DFT results

- lithium gallate (space group P41212), ion: Li, by: vacancy: the learned potential PET-MAD (on structures that it relaxed and DFT didn't) Li vacancy migration barrier from a machine-learned potential 0.69 eV, MLIP migration energy for three-dimensional vacancy-mediated Li diffusion 0.69 eV
- La8Ru3I4 (space group R-3m): r2SCAN+rVV10 net magnetization 0.0 μB/atom
- SbSCl (space group Pmc21): r2SCAN+D4 E_form -0.6 eV per atom
- Cs4BaU3O12 (space group R-3m): hybrid DFT (HSE06) calculated lowest direct bandgap 3.76 eV
- Na2MgZnP2 (space group P-4m2), pair: Mg Zn: a learned potential minimum MLIP antisite pair formation energy (cells relaxed with the MLIP, not with DFT) 0.17 eV, ΔE of the lowest-energy other atomic arrangement vs. the reference crystal by machine-learning force field (minimal cells, or any cell if clearly more stable than the reference, MLFF-relaxed and not DFT-relaxed) 10 meV/atom
- manganese(III) oxychloride (space group Pmmn): r2SCAN+rVV10 E_form -1.8 eV per atom
- TaAgCl7 (space group P-1): r2SCAN+rVV10 mass density 3.90 g/cm³, formation energy with respect to competing phases 26 meV/atom, cohesive energy of the solid 3.56 eV per atom
- SmBiO (space group P4/nmm): DFT (r2SCAN) (remark: 4f levels left out) calculated Eg 0.0 eV
- NiPmO3 (space group Imma): r2SCAN+U mass density 7.63 g/cm³, formation energy with respect to competing phases 11 meV/atom, electronic density of states at the Fermi level N(EF) 0.04 per eV per atom
- Co2FeV (space group P4/mmm): DFT (r2SCAN) maximum local magnetic moment 3.09 Bohr magnetons, magnetization 1.70 T, magnitude of the spin polarisation of the Fermi-level density of states 65 %, magnetic energy difference ΔE = E_other − EFM (lowest-energy other order) 42 meV per magnetic atom
- diamond cubic silicon (space group Fd-3m): DFT (r2SCAN) V/N 20 Å3/atom; vs observed: volume 20.02 Å³/atom (298 K, diffraction)
- Sn3Li2O7 (space group C2/m): r2SCAN+rVV10 E_form -1.9 eV per atom